rock-salt PbTe (Fm-3m), (110) slab, slab thickness = 9.3 Å by PBE -> electron affinity (EA) 3.83 eV; vs experimental value: PbTe (Fm-3m): electron affinity 4.6 eV (photoemission)
rhombohedral Sb, (0001) slab, slab thickness = 11.1 Å by LDA -> E_vac − EF 4.70 eV; vs experimental value: Sb (rhombohedral, R-3m): work function 4.6 eV
HfTh3Pd12 (P-3m1) by r²SCAN -> average DOS within approximately ±0.4 eV of the Fermi level 0.209 states/eV per atom, energy of mixing ΔE_mix (reference states: ThPd3 and HfPd3, both in space group P63/mmc) 8.534 meV/atom
TaSi2, (001) film, about 8 Å thick by PBE+SOC -> computed bandgap energy 0.00 eV
In4AlP3Sb2 (R3m), (010) surface, 8.6 Å film by r²SCAN+D4 -> computed bandgap energy 1.31 eV
NbMo2S6 (Cm) by optB86b-vdW (remark: doubtful: it includes the strain energy of another functional's geometry) -> formation energy -1.11 eV per atom
Au3NbSe2S2 (Cmm2) by r²SCAN -> CBM effective mass 0.23 m0
NbVP2 (Imm2) by PET-MAD-S 1.6 (machine-learned potential) -> VRH shear modulus G 112.8 GPa, E_Hill 278.1 GPa
CdP4 (P2_1/c) by HSE06 (remark: doubtful: the step to a band edge, which was taken from another method's bands, may not hold here) -> computed minimum direct energy gap 1.042 eV; vs experimental value: band gap 0.91 eV
TiTaSi4 (P2/c), (010) slab, slab thickness = 8.6 Å by r²SCAN (remark: doubtful: it includes the strain energy of another functional's geometry) -> surface formation energy 2.39 J m-2
TiO2(B) (C2/m) by MACE-MPA-0 (machine-learned potential) -> mean atomic volume 12.3 Å³ per atom; vs experimental value: TiO2 (P42/mnm): volume 10.41 Å³/atom (diffraction)
In3GaTe4 (P-1), (010) surface, 13.9 Å film by PBEsol -> average distance from each atom to its closest neighbor 2.966 Å, film thickness t from the outermost nuclear positions 13.82 Å, minimum nearest-neighbour distance 2.886 Å
layered hexagonal AlN, (11-20) slab, slab thickness = 6.6 Å by LDA -> computed minimum direct energy gap 2.096 eV; vs experimental value: AlN (F-43m): smallest direct gap 5.93 eV (film, spectroscopic ellipsometry)
SrZn2Sb2 (P-3m1), (10-11) surface, 13.8 Å film by PBEsol -> E_vac − E_VBM 4.16 eV
W2CoB2 (Immm), (100) slab, slab thickness = 4.7 Å by PBEsol -> E_vac − EF 4.69 eV
In3AsSb2 (P3m1), neutral In-on-As antisite defect, 24-atom supercell, elemental reference states by PBEsol -> formation energy 1.46 eV
InSb (P3m1), Al-for-In substitution, 1/18 substitution by MACE-MPA-0+D3(BJ) (machine-learned potential) -> substitutional energy -0.10 eV
elpasolite Cs2AgInCl6 by PBEsol -> formation energy -1.45 eV per atom
HfSnS4 (Imma), (110) slab, slab thickness = 5.1 Å by PBEsol -> average distance from each atom to its closest neighbor 2.399 Å, film thickness t from the outermost nuclear positions 3.487 Å, minimum nearest-neighbour distance 2.367 Å
AlB5N6 (R3), neutral vacant N site (site 1 of 4), 48 atoms/cell by mBJ -> total spin moment ms of the cell 1 μB, maximum local spin moment 0.411 μB
RbFe2Bi2 (I4/mmm) by MACE-MPA-0 (machine-learned potential) (remark: without LO-TO splitting) -> maximum zone-center phonon frequency (no LO-TO splitting) 180 cm-1
GeAsSe, neutral vacant Ge site (site 1 of 2) in a sheet, 24-atom supercell, elemental reference states by PBE -> formation energy 2.25 eV
Bi3SbTe6 (Pm), free-standing 2D crystal, number of layers: 2 by r²SCAN+D3(BJ) (remark: doubtful) -> electron affinity (EA) 4.32 eV
SnSi5Ge6 (Pm) by GFN1-xTB (tight binding) -> mean atomic volume 23.8 Å³ per atom